DFT results

| Compound | Space group | System | Theory | Remark | Result | expt. |
|---|---|---|---|---|---|---|
| β-Ga2O3 | C2/m | +2% uniaxial strain along [010], other dimensions held | PET-MAD-S 1.6 (machine-learned potential) | - | strain energy Es 4.204 meV per atom; uniaxial stress (+ tensile, − compressive) 6.353 GPa | - |
| RbCd2BO3Br2 | R32 | - | DFT (PBEsol) | without LO-TO splitting | highest phonon wavenumber at q = 0 (without LO–TO splitting) 1226 cm^-1 | - |
| wurtzite InN | P63mc | -2.4% uniaxial strain along [11-20] | AM05 | - | average volume per atom 16 Å^3/atom | unstrained InN (P63mc): volume = 15.39 Å³/atom (diffraction) |
| Ti2NbMoN2 | Imm2 | - | DFT (PBEsol) | - | speed of sound (longitudinal, polycrystalline) 6.477 km s⁻¹; isotropic aggregate VS 3.245 km s⁻¹; Debye temperature ΘD from the average sound velocity 466.7 K | - |